With optB88-vdW, we obtain for SnSi3 (Fmm2) (remark: doubtful: the gap is so narrow that the bands may be crossed or inverted) a calculated smallest direct gap of 0.345 eV.
With DFT (PBEsol), we obtain for sphalerite zinc selenide ((001) plane strained biaxially by +0.8%) a volume of 22.5 Å³/atom. When unstrained ZnSe (F-43m) is measured, the volume is 22.76 Å³/atom (diffraction).
With r2SCAN meta-GGA, we obtain for LaZn$_5$ (P6/mmm) a density of states within about 0.2 eV of the Fermi level of 0.356 states/eV per atom.
With DFT (PBEsol), we obtain for AlBAs$_2$ (R3m) (at 5 GPa) (remark: doubtful) a lattice thermal conductivity along the c axis at 300 K of 44.31 W/(m K).
With PET-OMAD-S (machine-learned potential), we obtain for O3-NaRhO2 (R-3m) (remark: without LO-TO splitting) a highest zone-center phonon frequency of 512 cm-1.
With DFT (PBEsol), we obtain for kotulskite (palladium monotelluride) (P6$_3$/mmc) ((0001) plane strained biaxially by +1.5%) a resistivity times mean free path, ρλ (in the basal plane) of 11.48 10⁻¹⁶ Ω m², a resistivity times mean free path, ρλ (along c) of 6.956 10⁻¹⁶ Ω m², an energy relative to the unstrained cell of 5.385 meV/atom and a mean in-plane stress, positive in tension of 2.654 GPa.
Calculations on Cd$_2$STe (R3m) with DFT (PBEsol) yield a density of 5.449 g/cm³, a mean distance to the nearest neighbour of 2.599 Å, a lattice constant a of 4.352 Å, a lattice constant c of 21.43 Å and a mean distance from the Cd site to its 4 nearest neighbours of 2.676 Å.
With PET-OMAD-S (machine-learned potential), we obtain for Ti2HfC3 (I4/mmm) a shear modulus (Hill average) of 163.2 GPa, a Young's modulus (Hill average) of 399.9 GPa, an elastic constant C11 of 452.5 GPa, an elastic constant C12 of 169.7 GPa, an elastic constant C13 of 101.2 GPa and an elastic constant C33 of 532.7 GPa.
With r2SCAN meta-GGA, we obtain for Ag2In3 (P-3m1) a resistivity times mean free path, ρλ (along c) of 10.04 10⁻¹⁶ Ω m².
With DFT (PBE), we obtain for SrAl2 (Fd-3m) (on the lattice of LaAl2) (remark: without LO-TO splitting) a highest zone-center phonon frequency of 316 cm-1.
Calculations on BeZn$_2$S$_3$ (P3m1) ((10$\bar{1}$0) plane strained biaxially by +3%) with PET-OMat-S+D3(BJ) (machine-learned potential) yield an energy relative to the unstrained cell of 14.75 meV/atom and a mean in-plane stress, positive in tension of 4.383 GPa.
Calculations on YIr2Si2 (I4/mmm) with r2SCAN meta-GGA yield a density of states within about 0.2 eV of the Fermi level of 0.309 states/eV per atom, a Drude plasma energy (mean over directions) of 4.448 eV, a Drude plasma energy (in the basal plane) of 3.816 eV, a Drude plasma energy (along c) of 5.498 eV, a resistivity times mean free path, ρλ (mean over directions) of 16.84 10⁻¹⁶ Ω m² and a resistivity times mean free path, ρλ (in the basal plane) of 21.26 10⁻¹⁶ Ω m².